Computed values

formula; symmetry; system; experimental value; theory; remark; highest phonon wavenumber at q = 0 (without LO–TO splitting) [cm-1]
MgHgGe2As3P; P1; -; -; PET-OMAD-S+D3(BJ) (machine-learned potential); without LO-TO splitting; 379
K2NaInI4; P2/m; -0.75% uniaxial strain along [010]; -; GGA-PBEsol; without LO-TO splitting; 132
Be2SSe; I-42d; -; -; GGA-PBEsol; without LO-TO splitting; 636
Cs2Hg3Ti2S8; P-1; -; -; HSE; without LO-TO splitting; 453
MoPtS2Te2; P3m1; -; -; r²SCAN+rVV10; without LO-TO splitting; 280
tin tungsten molybdenum sulfide (SnWMoS6); Cm; -; -; rVV10; without LO-TO splitting; 398
Na2InScSeS3; Pm; -; -; GGA-PBEsol; without LO-TO splitting; 305
copper zinc yttrium selenide (Cu2ZnY2Se5); Cm; -; -; MACE-MPA-0 (machine-learned potential); without LO-TO splitting; 235
barium lanthanum gold sulfide (BaLaAuS3); Cmcm; -; -; GGA-PBEsol; without LO-TO splitting; 277
chromium nitride (Cr3N2); R-3m; uniaxial [1-100] strain of -2.4%; -; GGA-PBEsol; without LO-TO splitting; 662
Sc2MnAuC; P4/mmm; at 2 GPa; -; GGA-PBEsol; "not the ground state; without LO-TO splitting"; 793
H3F2; P1; -; -; rVV10; without LO-TO splitting; 4311
Ti4CO; P2/m; in the unit cell of Zr4CO; -; MACE-MPA-0 (machine-learned potential); without LO-TO splitting; 522
strontium copper oxide (SrCu2O2); I41/amd; uniaxial [001] strain of +1%; -; r²SCAN; without LO-TO splitting; 601
lithium disulfide; P-1; -; -; GGA-PBEsol; without LO-TO splitting; 433
K2Li2SeTe; P4mm; +2.4% [110] uniaxial strain, lateral dimensions fixed; -; HISS; without LO-TO splitting; 347
PtIrCu2 intermetallic; Fm-3m; -; -; MACE-MPA-0 (machine-learned potential); without LO-TO splitting; 201
radium aluminum indium telluride (RaAlInTe4); I222; uniaxial [100] strain of +2.4%; -; HSE; without LO-TO splitting; 311
gallium; Cmcm; under an applied pressure of 12 GPa; Ga (Cmce) at ambient pressure: highest zone-centre phonon 246 cm⁻¹ (Raman scattering); r²SCAN; without LO-TO splitting; 235
SnHgSe2; Pmmn; -; -; DFT-LDA; without LO-TO splitting; 180
FeAlGe; P4/nmm; -; -; HSE; without LO-TO splitting; 380
magnesium zinc oxide (Mg3ZnO4); C2/m; -1.5% isotropic strain within the (100) plane; -; GGA-PBEsol; without LO-TO splitting; 565
NaO2Cl; C2/c; -; -; HSE; without LO-TO splitting; 891
CaZn3In; I4mm; -; -; r²SCAN; without LO-TO splitting; 182
BaSrCu2S2F2; P4mm; +1.2% shear, axes [110] and [001]; -; r²SCAN; without LO-TO splitting; 310
strontium calcium silver sulfide (SrCaAg4S4); C2/m; in the unit cell of BaCaAg4S4; -; PET-OMAD-S+D3(BJ) (machine-learned potential); without LO-TO splitting; 270
barium magnesium zirconium selenide (BaMgZrSe4); P4/nbm; -; -; HSE; without LO-TO splitting; 338
lead tin telluride (PbSnTe2); R3m; uniaxial [1-100] strain of +2.4%; unstrained Pb0.5Sn0.5Te (alloy, cubic rocksalt, Fm-3m): highest zone-centre phonon 41.13 cm⁻¹ (300 K, inelastic neutron scattering); HSE; without LO-TO splitting; 137
Nb8Tl; Fmmm; on the lattice of Nb8Al; -; SevenNet-l3i5 (machine-learned potential); without LO-TO splitting; 196
sodium cadmium tin sulfide (Na2CdSnS4); I-4; +2.25% shear, axes [110] and [001]; -; r²SCAN; without LO-TO splitting; 350
cupric oxide; P42/mmc; (100) plane strained biaxially by +4.5%, remaining dimensions unchanged; unstrained CuO (monoclinic tenorite, C2/c): highest zone-centre phonon 633.5 cm⁻¹ (powder, in situ Raman); GGA-PBEsol; without LO-TO splitting; 443
Mn2CoZn intermetallic; P4mm; -; -; r²SCAN; without LO-TO splitting; 255